Within SevenNet-0 (machine-learned potential), HfZrMo4 (F-43m) is found to have a volume of 18.3 Å³/atom.

orthorhombic In3AlSb2As2 (Cmm2) was studied in DFT-PBE, where its volume equals 31.1 Å³/atom.

ZrWC2 (P-6m2) was studied in PET-OMAD-S (machine-learned potential), where its volume equals 11.6 Å³/atom.

trigonal Cr3Nb2TaN6 (P31m) was studied in PET-OMat-S (machine-learned potential), where its volume equals 12.0 Å³/atom.

Within Stillinger-Weber (force field), trigonal Hg2SSe (P3m1) is found to have a volume of 26.6 Å³/atom.

As measured, AgCl (Fm-3m) has a volume of 21.33 Å³/atom (diffraction). rock-salt AgCl (Fm-3m) was studied in DFT (LDA), where its volume equals 19.5 Å³/atom.

L12 Pd3Cu was studied in PET-OMat-S (machine-learned potential), where its volume equals 14.5 Å³/atom.

Within DFT-r2SCAN, cubic Bi2K (Fd-3m) (remark: doubtful: the k-mesh, or the interpolation on it, may be too coarse) is found to have a volume of 35.7 Å³/atom.

monoclinic SrCsCl3 (Cm) was studied in PET-MAD-S 1.6 (machine-learned potential) (remark: doubtful), where its volume equals 36.4 Å³/atom.

Within rSCAN, tetragonal CdMgO2 (P4/mmm) is found to have a volume of 11.6 Å³/atom.

In the lab, Ag (Fm-3m) shows a volume of 17.05 Å³/atom (293 K, diffraction). Within DFT-r2SCAN, face-centered cubic Ag is found to have a volume of 17.3 Å³/atom.

As measured, Sb2Se3 (Pnma) has a volume of 27.09 Å³/atom (diffraction). orthorhombic Sb2Se3 (Pnma) was studied in PBE+D3(BJ), where its volume equals 26.3 Å³/atom.

As measured, Al (Fm-3m) has a volume of 16.41 Å³/atom (diffraction). Within DFT-PBE, hexagonal close-packed Al is found to have a volume of 16.7 Å³/atom.

Within MACE-MPA-0+D3(BJ) (machine-learned potential), tetragonal CdZnSe2 (P-4m2) is found to have a volume of 24.9 Å³/atom.

rhombohedral TiZrPb2O6 (R3m) was studied in DFT-PBEsol, where its volume equals 13.3 Å³/atom.

Na2TaNbS6 (R3) was studied in AM05, where its volume equals 22.4 Å³/atom.

Within DFT-PBE, Ti2CrN3 (Immm) is found to have a volume of 9.3 Å³/atom.

HfTiO4 (I-4m2) was studied in DFT-PBE, where its volume equals 12.9 Å³/atom.

tetragonal Bi2Pt2ScY (P-4m2) was studied in PET-OMat-S (machine-learned potential), where its volume equals 24.4 Å³/atom.

Within MACE-MPA-0+D3(BJ) (machine-learned potential), monoclinic SnZnNa2O4 (C2/m) is found to have a volume of 11.6 Å³/atom.

Within DFT-r2SCAN, cubic GeCSn14 (F-43m) is found to have a volume of 31.7 Å³/atom.

ScInO3 (R-3) was studied in DFT-r2SCAN, where its volume equals 12.2 Å³/atom.

Within DFT-PBE, PtNiGeSi (Pmn21) is found to have a volume of 14.6 Å³/atom.

Experimentally, MoTe2 (P63/mmc) has a volume of 24.96 Å³/atom (diffraction). 3R-MoTe2 (R3m) was studied in rVV10, where its volume equals 26.8 Å³/atom.